DFT results

With r²SCAN, we obtain for Ga8Hg15Ag8EuS32 (space group P-4) a formation energy of -0.5 eV/atom.

Calculations on RaBa3SrO9 (space group I4mm) with r²SCAN yield a formation energy of -2.2 eV/atom.

Calculations on TiAsTe4 (space group Cm) with vdW-DF-cx yield a formation energy of -0.4 eV/atom.

Calculations on Sb8O9 (space group R3m) with r2SCAN+rVV10 yield a formation energy of -1.2 eV/atom.

With r²SCAN, we obtain for strontium tungsten oxide (Sr3W2O9) (space group C2/c) a formation energy of -2.9 eV/atom.

With r2SCAN+rVV10, we obtain for chalcopyrite CuBS2 a formation energy of -0.5 eV/atom.

Calculations on strontium tin telluride (SrSnTe2) (space group Pmn2_1) with r²SCAN yield a formation energy of -1.1 eV/atom.

With r2SCAN+rVV10, we obtain for Hg4MgTeSe4 (space group I-4) a formation energy of -0.4 eV/atom.

Calculations on TmSbO4 (space group P-1) with r²SCAN yield a formation energy of -2.7 eV/atom.

Calculations on GaCrO4 (space group Cmcm) with HSE yield a formation energy of -1.6 eV/atom.

Calculations on titanium molybdenum nitride (Ti3MoN4) (space group I4/mmm) with r²SCAN yield a formation energy of -1.5 eV/atom.

Calculations on PtS (space group P42/mmc) with r2SCAN+rVV10 yield a formation energy of -0.5 eV/atom. Experiment gives it a formation enthalpy of -0.423 eV/atom (cooperite).

With r²SCAN, we obtain for W4Si8O27 (space group P4) a formation energy of -2.6 eV/atom.

With r²SCAN, we obtain for Ba4GeP4 (space group P-43n) a formation energy of -1.1 eV/atom.

With r²SCAN, we obtain for intermetallic Co2Pd2Pt (space group I4/mmm) a formation energy of -0.1 eV/atom.

With r²SCAN, we obtain for Sc2Co3Ge (space group P63/mmc) a formation energy of -0.5 eV/atom.

Calculations on scandium rhodium oxide (ScRhO3) (space group R3c) with HSE yield a formation energy of -2.3 eV/atom.

With r2SCAN+rVV10, we obtain for LiCl·H2O (space group Pmma) a formation energy of -1.5 eV/atom. When LiCl(H2O)1 (phase not stated) is measured, the formation enthalpy is -170.31 kcal/mol (298 K).

Calculations on zinc beryllium sulfide (ZnBeS2) (space group Pca2_1) with r²SCAN yield a formation energy of -1.1 eV/atom.

Calculations on lithium silver rhenium oxide (LiAgRe2O8) (space group I-4) with r²SCAN yield a formation energy of -1.7 eV/atom.

With r2SCAN+rVV10, we obtain for lanthanum bismuth selenide (La3Bi2Se) (space group P-3m1) a formation energy of -1.6 eV/atom.

Calculations on alpha-arsenic selenide with r2SCAN+D4 yield a formation energy of -0.1 eV/atom. In experiments on it, the formation enthalpy is -85.9 kJ/mol (at 298 K, by fluorine combustion calorimetry).

Calculations on silver aluminum oxide (AgAl2O4) (space group P2_1/m) with GGA-PBEsol yield a formation energy of -2.2 eV/atom.

With r²SCAN, we obtain for sodium tantalum tungsten sulfide (Na5TaWS8) (space group P-4) a formation energy of -1.2 eV/atom.